{"formula": "hexagonal Ti4MgSiC2", "sg": "P-6m2", "xc": "PET-OMAD-S (machine-learned potential)", "volume [Å³ per atom]": 13.8}
{"formula": "Ta2Mo2CN3", "sg": "P3m1", "case": "+0.5% uniaxial strain along [0001]", "xc": "r2SCAN meta-GGA", "volume [Å³ per atom]": 10.6}
{"formula": "YNi2Al3", "sg": "P6/mmm", "xc": "DFT (PBE)", "volume [Å³ per atom]": 15.9}
{"formula": "tetragonal MnAu5Al", "sg": "P4/mmm", "xc": "HSE06 hybrid DFT", "volume [Å³ per atom]": 17.9}
{"formula": "monoclinic HfZrSeO5", "sg": "Pm", "xc": "r2SCAN+D3(BJ)", "volume [Å³ per atom]": 13.2}
{"formula": "InTe", "sg": "Fm-3m", "xc": "PET-OMAD-S (machine-learned potential)", "volume [Å³ per atom]": 29.0, "measured": "volume = 29.22 Å³/atom (diffraction)"}
{"formula": "trigonal In4Ga2Te3Se3", "sg": "P3m1", "case": "P = 8 GPa", "xc": "HSE06+D3", "volume [Å³ per atom]": 25.8}
{"formula": "monoclinic InAl2P3", "sg": "C2/m", "xc": "PET-OMat-S (machine-learned potential)", "volume [Å³ per atom]": 23.0}
{"formula": "monoclinic Tl2RuCl2Br4", "sg": "C2/m", "xc": "r2SCAN meta-GGA", "volume [Å³ per atom]": 29.1}
{"formula": "tetragonal Hf2FeAl", "sg": "P4/mmm", "xc": "DFT (PBEsol)", "volume [Å³ per atom]": 16.7}
{"formula": "orthorhombic Ni2CuAl", "sg": "Pmmn", "xc": "r2SCAN meta-GGA", "volume [Å³ per atom]": 11.3}
{"formula": "orthorhombic Tl2PdO2", "sg": "Immm", "xc": "MACE-MPA-0 (machine-learned potential)", "volume [Å³ per atom]": 18.0}
{"formula": "Ti4C2SnPb", "sg": "P2/m", "xc": "MS0", "volume [Å³ per atom]": 15.3}
{"formula": "trigonal Ta2MoSe4Te2", "sg": "P3m1", "case": "(0001)-plane biaxial strain: +1.5%", "xc": "rVV10", "volume [Å³ per atom]": 25.3}
{"formula": "hexagonal Ba3RhC3N3", "sg": "P6_3/m", "case": "P = 6 GPa", "xc": "DFT (PBEsol)", "volume [Å³ per atom]": 19.1}
{"formula": "cubic Hf4Pt7Ge6", "sg": "Im-3m", "case": "P = 2.5 GPa", "xc": "r2SCAN meta-GGA", "volume [Å³ per atom]": 16.5}